When MgInAlO4 in Imma is calculated with hybrid DFT (HSE06), the calculated band gap is 4.4 eV.
When unstrained BP (F-43m) is measured, the band gap is 2.0 eV (298 K). We ran GW (G₀W₀@PBE) on zincblende boron phosphide (-2.4% biaxial strain in the (111) plane) and found that its calculated band gap is 1.8 eV.
We ran DFT (LDA) on trigonal HgZn₇S₇Se in P3m1, #156 (remark: doubtful: the gap is so narrow that the bands may be crossed or inverted) and found that its calculated band gap is 0.1 eV.
When orthorhombic Al₃BAs₄ in Amm2, #38 (on the lattice of Al3BP4) is calculated with DFT (r2SCAN), the calculated band gap is 0.9 eV.
We ran TPSS on tetragonal YScCuAg in P4mm, #99 (on the lattice of YScAuAg) and found that its calculated band gap is 0.0 eV.
Experimentally, MgO (rock-salt, Fm-3m) has a band gap of 7.8 eV (approximate). When h-MgO in P63/mmc is calculated with TPSSh, the calculated band gap is 4.3 eV.
We ran hybrid DFT (HSE06) on tetragonal MgAgZn in I4mm, #107 (on the lattice of MgRhZn) and found that its calculated band gap is 0.0 eV.
When HfTiB4 in P6/mmm is calculated with DFT (r2SCAN), the calculated band gap is 0.0 eV.
In experiments on unstrained LaAlGe (body-centred tetragonal, LaPtSi type, I41md), the band gap is 0 eV (metallic, no gap). When hexagonal lanthanum aluminum germanide (LaAlGe) in P6/mmm, #191 (on the lattice of LaGaGe) is calculated with hybrid DFT (HSE06), the calculated band gap is 0.0 eV.
We ran optB88-vdW on cubic TiNi₂Pb in Fm3̄m, #225 (on the lattice of TiNi2Sn) and found that its calculated band gap is 0.0 eV.
We ran hybrid DFT (HSE06) on tetragonal PTO in P4mm, #99 and found that its calculated band gap is 3.0 eV.
We ran hybrid DFT (HSE06) on tetragonal SrGaN in P4/nmm, #129 (-3% uniaxial strain along [100]) and found that its calculated band gap is 0.0 eV.
When AuNbF6 in Fm-3m is calculated with DFT-PBEsol, the calculated band gap is 1.9 eV.
When orthorhombic NaCd₂InSe₂S₂ in Fmm2, #42 is calculated with hybrid DFT (HSE06), the calculated band gap is 2.2 eV.
When NbPtMo2Se8 in Pmm2 is calculated with DFT-PBEsol, the calculated band gap is 0.0 eV.
In experiments on unstrained CrSi2 (P6222), the band gap is 0.34 eV (300 K, bulk sample). When C40 chromium disilicide (-1.2% uniaxial strain along [0001]) is calculated with PBE0-1/3, the calculated band gap is 2.7 eV.
When monoclinic PtNiCuAl₂ in Cm, #8 is calculated with OFR2, the calculated band gap is 0.0 eV.
When Ruddlesden-Popper Ba₂ZrO₄ in I4/mmm, #139 (-4.5% biaxial strain in the (001) plane) is calculated with evGW@r2SCAN, the calculated band gap is 5.1 eV.
In experiments on Al3GaO6 (alloy, R-3c), the band gap is 7.88 eV (film, XPS energy-loss onset). We ran DFT (r2SCAN) on Al3GaO6 in Pc (+2% uniaxial strain along [010]) and found that its calculated band gap is 5.2 eV.
When Sr2OS in R-3m (on the lattice of Ba2OS) is calculated with hybrid DFT (HSE06), the calculated band gap is 3.2 eV.
As measured, unstrained AlN (phase not stated) has a band gap of 6.2 eV (extrapolated to 0 K, Varshni fit). We ran DFT (r2SCAN) on tetragonal aluminum nitride (AlN) in P4₂/mnm, #136 (+2% biaxial strain in the (110) plane, other dimensions held) and found that its calculated band gap is 4.2 eV.
We ran hybrid DFT (HSE06) on BaZnO2 in P3121 and found that its calculated band gap is 4.0 eV.
Measurements on BeO (wurtzite, P63mc) find a band gap of 10.6 eV. We ran mTASK on β-beryllia and found that its calculated band gap is 9.9 eV.
In the lab, unstrained BN (hexagonal (α-BN), P63/mmc) shows a band gap of 6.0 eV (approximate). We ran B3LYP on w-boron nitride in P6₃mc, #186 (+1.2% uniaxial strain along [1-100]) and found that its calculated band gap is 7.3 eV.